Calculated properties

Pu(BF4)3 (P63/m) by DFT-r2SCAN → computed lowest direct bandgap 1.02 eV, computed electronic band gap Eg with SOC included 0.90 eV
Cs2SrPuO6 (Fm-3m) by DFT-HSE06 → computed lowest direct bandgap 2.47 eV, computed electronic band gap Eg with SOC included 1.92 eV, computed lowest direct energy gap with spin–orbit effects 1.96 eV
K3Ag2ZnF9 (C2/m) by DFT-HSE06 → computed lowest direct bandgap 0.19 eV
C5H5BO4 (P21/c) by DFT-HSE06 → computed lowest direct bandgap 3.50 eV, computed electronic band gap Eg with SOC included 3.50 eV
InGaS3 (C2/m) by DFT-HSE06 → computed lowest direct bandgap 2.30 eV, computed electronic band gap Eg with SOC included 2.27 eV [expt.: InGaS3 (P61): band gap = 2.73 eV (imaging spectroscopic ellipsometry)]
C6H18MgN4O12S2 (P-1) by DFT-HSE06 → computed lowest direct bandgap 6.20 eV, computed electronic band gap Eg with SOC included 6.18 eV
NiPt(BO3)2 (R-3) by r²SCAN+U → computed lowest direct bandgap 2.70 eV, computed electronic band gap Eg with SOC included 2.59 eV
Bi4HgSeS6 (C2/m) by DFT-HSE06 → computed lowest direct bandgap 1.50 eV, computed electronic band gap Eg with SOC included 0.76 eV, computed lowest direct energy gap with spin–orbit effects 0.76 eV
CaMg2(SO4)3 (P63/m) by DFT-HSE06 → computed lowest direct bandgap 7.94 eV, computed electronic band gap Eg with SOC included 7.84 eV
wurtzite magnesium selenide (P63mc) by DFT-HSE06 → computed lowest direct bandgap 3.69 eV, computed electronic band gap Eg with SOC included 3.57 eV, computed lowest direct energy gap with spin–orbit effects 3.57 eV [expt.: MgSe (zinc blende, F-43m): band gap = 4.05 eV (300 K)]
ordered W0.5Mo0.5TeSe (P3m1) by DFT-HSE06 → computed lowest direct bandgap 0.64 eV, computed electronic band gap Eg with SOC included 0.33 eV, computed lowest direct energy gap with spin–orbit effects 0.33 eV
ordered MgTe0.5Se0.5 (I-42d) by DFT-HSE06 → computed lowest direct bandgap 3.27 eV, computed electronic band gap Eg with SOC included 3.08 eV, computed lowest direct energy gap with spin–orbit effects 3.08 eV
C20H20Cl4I2N4 (P-1) by r²SCAN+rVV10 → computed lowest direct bandgap 2.88 eV, computed electronic band gap Eg with SOC included 2.84 eV
MnV2Se2S2 (C2/m) by DFT-HSE06 → computed lowest direct bandgap 1.49 eV
C26H18Cl2N2Pd (P-1) by DFT-HSE06 → computed lowest direct bandgap 2.57 eV, computed electronic band gap Eg with SOC included 2.49 eV
Y3PdO6 (R-3) by DFT-r2SCAN → computed lowest direct bandgap 1.22 eV
LiCaRhF6 (P-31c) by DFT-HSE06 → computed lowest direct bandgap 4.74 eV, computed electronic band gap Eg with SOC included 4.63 eV, computed lowest direct energy gap with spin–orbit effects 4.65 eV
gadolinium orthoborate (GdBO3) (C2/c) by DFT-HSE06 → computed lowest direct bandgap 7.01 eV
YAg3F6 (R-3c) by DFT-HSE06 → computed lowest direct bandgap 3.63 eV, computed electronic band gap Eg with SOC included 3.43 eV
Na2YScS4 (P2/m) by DFT-HSE06 → computed lowest direct bandgap 2.95 eV, computed electronic band gap Eg with SOC included 2.90 eV
AgInSnTe4 (I-4) by DFT-HSE06 → computed lowest direct bandgap 1.31 eV, computed electronic band gap Eg with SOC included 1.00 eV, computed lowest direct energy gap with spin–orbit effects 1.00 eV
C15H18O4S (P-1) by DFT-HSE06 → computed lowest direct bandgap 5.06 eV, computed electronic band gap Eg with SOC included 5.05 eV
Cs2Li2PuO6 (R-3m) by DFT-HSE06 → computed lowest direct bandgap 2.50 eV, computed electronic band gap Eg with SOC included 2.06 eV, computed lowest direct energy gap with spin–orbit effects 2.06 eV
CsCl-type TlBr (Pm-3m) by DFT-HSE06 → computed lowest direct bandgap 2.46 eV, computed electronic band gap Eg with SOC included 1.79 eV, computed lowest direct energy gap with spin–orbit effects 2.25 eV [expt.: smallest direct gap = 3.02 eV, band gap = 2.68 eV]